First-principles data

At the r²SCAN level, NaKCl2 (space group P4/mmm) shows an atomic volume of 27.2 Å3/atom.
According to LDA, corundum-type In₂O₃ has an atomic volume of 12.4 Å3/atom. Measurements on it find a volume of 12.61 Å³/atom (diffraction).
At the MACE-MPA-0 (machine-learned potential) level, Al₄Ga₂InScO₁₂ (space group P1) shows an atomic volume of 11.1 Å3/atom.
At the r2SCAN+rVV10 level, WMoTe4 (space group Cm) shows an atomic volume of 25.9 Å3/atom.